{"formula": "Sr2Co6Al3Ga", "sg": "P-6m2", "xc": "vdW-DF", "density of states N(E) averaged over approximately E_F ± 0.4 eV [states/eV per atom]": 1.168, "spin polarization near the Fermi level [%]": -53.82, "largest local spin magnetic moment μ_spin [μB]": 0.739}
{"formula": "tetragonal CdCl2", "sg": "#122", "xc": "r²SCAN", "remark": "without LO-TO splitting", "maximum zone-center phonon frequency (no LO-TO splitting) [1/cm]": 277}
{"formula": "WMoRu3Ag3", "sg": "Amm2", "xc": "HISS", "calculated band gap E_g [eV]": 0.00}
{"formula": "rhombohedral RbSbTe2", "sg": "#160", "xc": "r2SCAN+D4", "calculated minimum vertical band gap [eV]": 1.424}
{"formula": "LaCuO2", "sg": "P63/mmc", "xc": "PBEsol+U", "average volume per atom [Å³ per atom]": 17.9, "experiment": "LaCuO2 (R-3m): volume = 18.10 Å³/atom (diffraction)"}
{"formula": "rhombohedral CdZn4SeTe4", "sg": "#160", "case": "(10-10) biaxial strain, ε = +1.2%", "xc": "r2SCAN+D4", "energy relative to the unstrained structure [meV per atom]": 2.272, "mean in-plane normal stress in the tension-positive convention [GPa]": 1.067}
{"formula": "orthorhombic W2Nb", "sg": "#63", "case": "(100) biaxial strain, ε = +2.4%", "xc": "r²SCAN", "density of states N(E) averaged over approximately E_F ± 0.2 eV [states/eV per atom]": 0.453, "energy relative to the unstrained structure [meV per atom]": 28.75, "mean in-plane normal stress in the tension-positive convention [GPa]": 11.07}
{"formula": "downeyite (SeO2)", "xc": "HISS", "calculated band gap E_g [eV]": 5.86}